scandium bismuth aluminum oxide ScBi2AlO6 in R3
functional: DFT (PBE)
atomic volume: 13.6 Å^3/atom

BiSbIBr5, ultrathin sheet, strained +2.25% along both in-plane axes
functional: DFT (PBE)
remark: doubtful
CBM depth below vacuum: 4.46 eV

rock-salt ScS in Fm-3m
functional: r2SCAN meta-GGA
electronic density of states near the Fermi level (within about 0.2 eV): 0.517 states/eV per atom
average Fermi velocity: 7.478 10⁵ m/s

Li4CoF7 in F-43m, +1.5% biaxial strain in the (001) plane
functional: DFT (PBE)
atomic volume: 12.3 Å^3/atom

ordered InAs0.6Sb0.4 in I-4m2
functional: DFT (PBEsol)
theoretical bandgap energy: 0.00 eV
observed: InAs0.6Sb0.4 (random alloy without CuPt ordering, F-43m): band gap = 0.12 eV (film, 13 K, photoluminescence)

Fe3Se4 (triiron tetraselenide) in C2/m, spin-restricted
functional: DFT (PBE)
electronic density of states near the Fermi level (within about 0.4 eV): 0.904 states/eV per atom

tin bismuth selenide SnBi2Se4 in Cmme
functional: PET-MAD-S 1.6 (machine-learned potential)
polycrystalline shear wave velocity: 1.881 km/s
Debye temperature derived from elastic moduli: 202.5 K

gallium aluminum oxide GaAlO3 in R-3c
functional: HSE06@PBE
theoretical bandgap energy: 4.77 eV
observed: GaAlO3 (alloy, R-3c): band gap = 6.45 eV (film, XPS energy-loss onset)

mercury boride Hg2B in P42/mnm
functional: PBE+D3(BJ)
remark: doubtful: it includes the strain energy of another functional's geometry
E_f: 0.79 eV per atom

RhCuAl4 in I422, -1% uniaxial strain along [110]
functional: DFT (PBE)
atomic volume: 15.3 Å^3/atom

Zn2PCl in P3m1
functional: SevenNet-l3i5+D3(BJ) (machine-learned potential)
C44: 4.04 GPa
Poisson's ratio (Voigt–Reuss–Hill average): 0.356

wurtzite gallium nitride in P63mc, +2% (0001) biaxial strain
functional: GLLB-SC
me*: 0.18 m₀
observed: unstrained GaN (P63mc): electron mass = 0.22 m_e (300 K, experimental literature value)

tungsten chromium oxide WCrO4 in Cmmm
functional: PBE+U
atomic volume: 11.3 Å^3/atom

intermetallic LuV in R-3m
functional: DFT-LDA
remark: not the ground state
theoretical bandgap energy: 0.00 eV

antiperovskite lithium oxychloride
functional: r2SCAN meta-GGA
lowest optical phonon frequency at Γ (imaginary shown as negative): 158.0 cm-1

θ-tantalum nitride, -0.5% (0001) biaxial strain
functional: DFT (PBEsol)
lowest optical phonon frequency at Γ (imaginary shown as negative): 538.2 cm-1

Ti4N4SO in Cm, applied [001]–[010] shear of +3.38%
functional: DFT (PBEsol)
strain-induced change in total energy: 1.046 meV atom⁻¹
σ_shear: 0.597 GPa

Ga2AlAs2Sb in Cm
functional: r2SCAN meta-GGA
remark: doubtful: it includes the strain energy of another functional's geometry
E_f: -0.41 eV per atom

SiGe in P63/mmc
functional: MACE-MPA-0 (machine-learned potential)
atomic volume: 18.4 Å^3/atom

manganese aluminum boride MAB phase
functional: r²SCAN+rVV10
total magnetic moment per atom: 0.18 μB per atom

BaGeO3 (barium germanate) in P63mc
functional: DFT (PBE)
atomic volume: 14.9 Å^3/atom

Li2MnSiO4 in Fmm2, +1% biaxial strain in the (100) plane, other dimensions held
functional: DFT (PBE)
total magnetic moment per atom: 0.00 μB per atom

Si2GeSn in P3m1, -2.25% uniaxial strain along [1-100]
functional: GFN1-xTB (tight binding)
atomic volume: 24.3 Å^3/atom

Ba2RuTaO6 in P4/mmm
functional: SevenNet-l3i5 (machine-learned potential)
remark: without LO-TO splitting
highest Γ-point phonon frequency: 685 cm-1